| compound | space group | case | theory | remark | result | observed |
|---|---|---|---|---|---|---|
| HgSnF$_{6}$ | R$\bar{3}$ | - | SCAN+rVV10 | - | volume per atom 14.5 Å3/atom | - |
| BaScZn$_{4}$ | Pmmm | - | PBEsol+SOC | - | DOS within ~0.2 eV of E$_{F}$ 0.709 states/eV per atom | - |
| Cu$_{2}$Al | Cmcm | - | DFT (r2SCAN) | - | ρ(300 K) 4.7 μΩ·cm | - |
| Cu$_{2}$SbAsS$_{8}$ | C2 | - | r2SCAN+D3(BJ) | - | formation energy -0.06 eV/atom | - |
| Cd3InGa2Sb3S3 | Cm | - | MACE-MPA-0 (machine-learned potential) | - | isotropic shear modulus μ (Hill approximation) 18.03 GPa; Hill-averaged Young's modulus 47.73 GPa; maximum zone-centre vibrational frequency of the computational cell 259.0 cm⁻¹; alloy formation enthalpy from the R3m parent compounds CdGaSbS and CdInSbS -0.632 meV/atom; VRH Poisson's ratio 0.323; polycrystalline longitudinal elastic wave velocity v$_{l}$ 3.714 km s⁻¹ | - |
| RbMgH$_{2}$Cl | P4/mmm | - | DFT (PBEsol) | - | average ε$_{∞}$ 3.489; polarization-averaged long-wavelength refractive index 1.868; signed birefringence (n$_{ε}$ − n$_{ω}$) -0.048 | - |
| BaVZnF6 | P312 | - | DFT (r2SCAN) | - | CBM effective mass 0.56 mₑ | - |
| RbKAuAs | P21/m | -1.5% biaxial strain in the (010) plane | SG4 | - | theoretical E$_{g}$^dir 0.897 eV | - |
| Cd$_{6}$STe$_{5}$ | C222 | - | r2SCANh | - | theoretical E$_{g}$^dir 1.569 eV | - |
| Ca$_{3}$As$_{2}$P | P$\bar{6}$2m | -0.75% uniaxial strain along [0001] | DFT (PBEsol) | - | lowest zone-centre optic mode frequency (negative when imaginary) 93.61 cm⁻¹ | - |
| ScBa$_{2}$TaO$_{6}$ | Amm2 | on the lattice of ScPb2TaO6 | RS-DDH | - | theoretical E$_{g}$^dir 3.545 eV | unstrained ScBa2TaO6 (Fm-3m): band gap = 4.66 eV (powder, diffuse reflectance) |
| Ag$_{2}$AuIn | P4/mmm | on the lattice of Pd2AuIn | DFT (PBEsol) | - | theoretical E$_{g}$ 0.00 eV | - |
| Ba$_{2}$LuNbO$_{6}$ | Fm$\bar{3}$m | - | HISS+SOC | without LO-TO splitting | top zone-centre optical mode 848 cm⁻¹ | - |
| delafossite PdCoO$_{2}$ | R$\bar{3}$m | +1.6% biaxial strain in the (10-10) plane | OFR2 | - | theoretical E$_{g}$ 0.00 eV | unstrained PdCoO2 (delafossite, R-3m): band gap = 0 eV (metallic, no gap) |
| Ga4AlN2As3 | R3m | - | PET-MAD-S 1.6 (machine-learned potential) | - | elastic stiffness coefficient c$_{44}$ 44.31 GPa; VRH Poisson's ratio 0.289; hardness (Vickers, empirical estimate) 6.670 GPa; polycrystalline longitudinal elastic wave velocity v$_{l}$ 5.364 km s⁻¹; polycrystalline transverse sound velocity 2.920 km s⁻¹; θ$_{D}$^el 370.7 K | - |
| NbCo3Al2 | P4/mmm | - | DFT (r2SCAN) | - | DOS within ~0.2 eV of E$_{F}$ 0.455 states/eV per atom | - |
| NaLiAg$_{2}$HfS$_{4}$ | P$\bar{4}$2m | -2% biaxial strain in the (001) plane | DFT (r2SCAN) | - | lowest zone-centre optic mode frequency (negative when imaginary) 34.45 cm⁻¹; average ε$_{∞}$ 4.177; polarization-averaged long-wavelength refractive index 2.044; signed birefringence (n$_{ε}$ − n$_{ω}$) -0.170 | - |
| Ba$_{2}$SH$_{2}$ | I4/mmm | - | RPA@r2SCAN | - | formation energy -1.30 eV/atom | - |
| Cs$_{2}$K$_{2}$BeSb$_{2}$ | R$\bar{3}$m | - | DFT (PBEsol) | - | CBM effective mass 0.26 mₑ | - |
| TiZrGe | P4/nmm | - | DFT (PBEsol) | - | elastic stiffness coefficient c$_{44}$ 53.38 GPa; isotropically averaged Drude plasma energy 3.632 eV; basal-plane Drude plasma energy ħω_p 3.796 eV; Drude plasma energy ħω_p along the c axis 3.279 eV; directionally averaged resistivity–mean free path product 15.35 10⁻¹⁶ Ω m²; resistivity–mean free path product in the basal plane 14.28 10⁻¹⁶ Ω m² | - |
| Mg2ZnI6 | C2/m | - | r2SCAN+D3(BJ) | - | volume per atom 33.7 Å3/atom | - |
| BaAl$_{2}$Te$_{4}$ | I422 | - | DFT (r2SCAN) | - | volumetric mass density 4.615 g/cm^3; average nearest-neighbour interatomic distance 2.779 Å; a-axis length 8.665 Å; c 6.726 Å; ⟨d⟩ from the Ba site to its 8 NNs 3.644 Å | - |
| CoPd$_{7}$ | Fm$\bar{3}$m | - | DFT (PBEsol) | - | bulk modulus B 205 GPa | - |
| NbWRhCu | Pmm2 | - | BEEF-vdW | - | DOS within ~0.2 eV of E$_{F}$ 0.685 states/eV per atom; average Fermi velocity 4.063 10⁵ m/s | - |